According to HSE06, the (11-20) surface of CsSnBi (P63mc) (9.2 Å film) has an electron affinity χ of 2.74 eV.

At the PBEsol+DMFT level, Cr3W3B8 (P-1, #2) shows a largest long-lived d-shell local moment in the paramagnetic state of 0.428 μB, a largest instantaneous d-shell moment m_inst of 1.988 μB and a quasiparticle mass enhancement of 1.300.

At the rVV10 level, MgV2Cl6 (C2/m, #12) (remark: not the ground state) shows a G_VRH of 14.76 GPa, a Young's modulus (Voigt–Reuss–Hill average) of 37.57 GPa, a largest local spin magnetic moment μ_spin of 2.581 μB and a Poisson's ratio (Hill) of 0.273.

According to r2SCAN-L, a substitutional Pt impurity at the vanadium site (Pt_V) in CsCl-type VRu (1/16 substitution) has a density of states within about 0.4 eV of the Fermi energy of 1.232 states/eV per atom.

According to r2SCAN, a (0001)-oriented surface of Au6GeBi2 (P-3m1, #164) (slab thickness = 17.4 Å) has an electron work function of 4.66 eV.

According to AM05, the neutral In self-interstitial (In_i) in InCoTiSe3 (P2_1/m, #11) (relative to the pure elements, supercell of 36 atoms) (remark: doubtful: it includes the strain energy of another functional's geometry) has a formation energy of 0.69 eV.

According to HSE06, Ag3AuIn8 (P422) has a theoretical Eg of 0.00 eV.

According to rVV10, a two-dimensional (2D) nanosheet of Sn2HfF8 (C2/m, #12) (1 monolayer) has an E_vac − E_VBM of 6.72 eV.

According to SevenNet-0 (machine-learned potential), Ti4Co3Ni (Amm2) has a frequency of the highest optical mode at Γ in the computed cell of 256.1 cm⁻¹.

At the optB88-vdW level, a substitutional Te impurity at the Sb site (Te_Sb) (next to 3 Al and 1 Ga) in Ga3Al5As6Sb2 (Cm, #8) (1/6 substitution) (remark: doubtful: it includes the strain energy of another functional's geometry) shows a ΔE_sub of -0.08 eV.

At the PBEsol+SOC level, MnCoGe (Pnma) shows a density of states within about 0.4 eV of the Fermi energy of 0.645 states/eV per atom, a largest local spin magnetic moment μ_spin of 2.987 μB and a magnitude of the largest atomic orbital magnetic moment of 0.041 μB. Measurements on it find an ordered moment of 3.54 μB (for Mn, 1.2 K, neutron powder diffraction).

At the PBEsol level, a substitutional Mn impurity at the Fe site (Mn_Fe) in Nb2Fe3Si (P6_3/mmc, #194) (1/18 substitution) (remark: doubtful) shows an a of 4.777 Å, a lattice parameter c of 7.760 Å, an average nearest-neighbor distance at the 6-coordinate dopant site of 2.401 Å and a volumetric strain based on volume per atom of 0.115 %.

At the GAM level, a (010)-oriented surface of VHf2NbC4 (C2/m, #12) (slab thickness = 7.9 Å) shows a density of states within about 0.2 eV of the Fermi energy of 0.298 states/eV per atom.

At the r2SCAN level, TaSiC2 (R3m, #160) (remark: doubtful: the average over energy may be far from the value at the Fermi level itself, and can even change the other way) shows a density of states within about 0.4 eV of the Fermi energy of 0.316 states/eV per atom.

According to MACE-MPA-0 (machine-learned potential), Rb2K2CdP2 (R-3m, #166) has a G_VRH of 5.94 GPa, a Young's modulus (Voigt–Reuss–Hill average) of 15.59 GPa, a C11 of 21.89 GPa, a C12 of 10.03 GPa, a C13 of 6.30 GPa and a C33 of 37.46 GPa.

According to HSE06, GaB4As5 (Imm2) (remark: doubtful) has a hole effective mass (harmonic mean over directions) of 0.250 m_0.